## Ge2SSe3 (space group C2), +0.8% uniaxial strain along [001]
GGA-PBE results
theoretical E_g: 1.77 eV

## ZrO₂ (space group P4₂/nmc), (110) biaxial strain, ε = +3%
PET-OMat-S (machine-learned potential) results
average volume per atom: 12.1 Å^3/atom
experiment: unstrained ZrO2 (P42/nmc): volume 11.13 Å³/atom (diffraction)